Computed values

formula, space group, system, theory, remark, cell volume per atom [Å^3/atom], measured
Pb3Ge2SSe4, R3m, -, DFT-PBEsol, -, 25.0, -
Mg4WTe3O16, C2, -3% biaxial strain in the (001) plane, DFT-HSE06, -, 10.5, -
VPt2Al4, R-3m, +1% uniaxial strain along [1-100], DFT-PBEsol, not the ground state, 15.4, -
ordered CsPbI0.75Cl2.25, Pm, +3% biaxial strain in the (100) plane, DFT-r2SCAN, -, 38.5, -
Cu2Bi2HfO4SeS, Cmcm, -, DFT-PBEsol, -, 14.6, -
Sr3NbFe2O9, P-3m1, -, DFT-r2SCAN, doubtful, 12.1, -
4H-ZnS, P63mc, -3% uniaxial strain along [1-100], Stillinger-Weber (force field), -, 19.7, "unstrained ZnS (4-layer polytype, P63mc): volume 19.81 Å³/atom (diffraction)"
Pb2TiSiO6, P4/mmm, -, MACE-MPA-0 (machine-learned potential), -, 11.7, -
GaAl5As6, Pmm2, at 1 GPa, DFT-PBEsol, -, 22.6, -
ordered BaReRhAs1.5P0.5, C2, at 4.5 GPa, MACE-MPA-0 (machine-learned potential), -, 20.9, -
MnRhNiGa, Pmmm, -, SevenNet-0 (machine-learned potential), -, 13.4, -
Mg2Hg3Te5, I-4m2, -, DFT-r2SCAN, -, 34.8, -
CuAu2Sb, Pmmm, -, DFT-PBEsol, -, 19.7, -
ZrCoNi6, P4/mmm, -, EAM (force field), -, 11.8, -
BaCa2Al, Cmcm, -, DFT-PBEsol, -, 38.0, -
Sc6Sn2C, P-3m1, -, DFT-PBEsol, -, 20.0, -
C13H10N4O5, C2, +1.5% biaxial strain in the (010) plane, rVV10, -, 9.8, "unstrained C13H10N4O5 (C2): volume 9.89 Å³/atom (120 K, diffraction)"
ordered NiGe0.5Si0.5, Pmc21, +1.6% uniaxial strain along [100], DFT-PBEsol, -, 12.5, -
GeBr4, I-42m, -, DFT (LDA), -, 30.9, "GeBr4 (P21/c): volume 34.68 Å³/atom (93 K, diffraction)"
alpha-Al4SiC4, -, -3% biaxial strain in the (0001) plane, DFT-HSE06, -, 10.6, "unstrained Al4SiC4 (P63mc): volume 11.20 Å³/atom (298 K, diffraction)"
AgZn2InSe4, Pm, -, SG4, -, 24.8, -
Cl, Pbca, at 2 GPa, HSE06+D3, -, 25.6, "Cl (Cmce) at ambient pressure: volume 28.35 Å³/atom (100 K, diffraction)"
SrMg6Al2, P4/mmm, +0.75% biaxial strain in the (001) plane, vdW-DF-cx, -, 24.7, -
BaAl4O7, C2/c, +2.4% uniaxial strain along [001], DFT-HSE06, -, 14.0, -
MgCu2F12, P-4m2, -, r2SCAN+D3(BJ), -, 12.7, -
C15H10Te2, P-1, -, rVV10, -, 11.6, -
Ba2BiSbO6, R-3, -0.5% biaxial strain in the (0001) plane, DFT-r2SCAN, -, 15.6, unstrained Ba2BiSbO6 (R-3): volume 15.66 Å³/atom (diffraction)
boron monosulfide (BS), Fmm2, -, r2SCAN+D3(BJ), -, 13.7, -
Au2ZnGeS4, Pmn21, -, DFT-PBEsol, -, 20.6, -
indium (In), Im-3m, -, DFT-HSE06, -, 27.0, In (I4/mmm): volume 26.14 Å³/atom (diffraction)
silicon disulfide (SiS2), P6322, -, optB86b-vdW, -, 28.0, SiS2 (I-42d): volume 21.34 Å³/atom (diffraction)
Al5SiS4, I4/m, at 8 GPa, DFT-PBEsol, -, 15.5, -